Calculated properties

We ran r²SCAN on KCr₄VSe₈ (potassium chromium vanadium selenide) (space group P1̄) and found that its site moments (V) is 1.82 μB. Measurements on CoSb3 (Im-3) find a band gap of 0.23 eV (skutterudite). We ran G0W0@HSE06 on cobalt triantimonide (CoSb₃) (space group Im3̄) (at the r2SCAN geometry) and found that its calculated band gap is 0.74 eV. We ran GW (G0W0@HSE06) on AgCuHgSiSe₄ (space group I4̄) and found that its calculated least direct gap is 1.13 eV, its calculated band gap with spin-orbit coupling is 1.10 eV and its calculated least direct gap with spin-orbit coupling is 1.10 eV. When Sb₄Se₃S₃ (space group P2₁/m) is calculated with r2SCAN + SOC (remark: The undoped crystal's own electrons and holes change the coefficient by 10 μV/K or more up to 10¹⁸ per cm³ at 900 K, and the second set's often at heavier doping and lower temperature too. Those values hang on the gap, and on giving electrons and holes the same relaxation time. r2SCAN usually makes a gap too narrow. HSE06 gives these bands a gap of 1.47 eV), the undoped Seebeck coefficient (third, 600 K) is 84 μV/K and the undoped Seebeck coefficient (third, 900 K) is -38 μV/K. We ran r²SCAN on diamond(110) covered by NbN and found that its interface energy is 4.80 J/m². In experiments on CsVO3 (Pbcm), the band gap is 3.1 eV (powder, 295 K, diffuse reflectance). When cesium metavanadate (CsVO₃) (space group Pbcm) (at the r2SCAN geometry) is calculated with G0W0 and the Bethe-Salpeter equation, for the lowest exciton, which may be dark or indirect, the calculated optical gap is 3.23 eV. When LaSbSe (space group P4/nmm) is calculated with r2SCAN+rVV10, the interband ε2 (0.75 eV) is 0.35. We ran r2SCAN+rVV10 shifted to the HSE06 gap on C₁₂H₁₆N₂ (space group P2₁/c) and found that its onset of direct absorption at 10 per μm is 8.28 eV. We ran r2SCAN+rVV10 on CaAg2NpBr8 (space group P2/m) and found that its cohesive energy is 3.48 eV/atom and its density is 5.11 g/cm³. We ran r2SCAN + SOC on CaMnF₆ (calcium manganese fluoride) (space group C2/m) and found that its orbital moments (spins along [1 0.19 0.75], Mn) is -0.017 μB and its orbital moments (spins along [0.16 −0.60 1], Mn) is -0.017 μB. When intermetallic Y₅Co₅Ga (space group Cmcm) is calculated with r2SCAN + SOC, the magnetic anisotropy constant is 0.38 MJ/m³ and the magnetic anisotropy energy is 0.10 meV per magnetic atom. We ran r²SCAN on recoil-free γ-ray resonance absorption by gold-197 in intermetallic LaAu (space group Pnma) and found that its quadrupole splitting (Au) is 1.73 mm/s, its field gradient Vzz (Au) is 15.0 ×10²¹ V/m² and its field gradient's asymmetry (Au) is 0.74.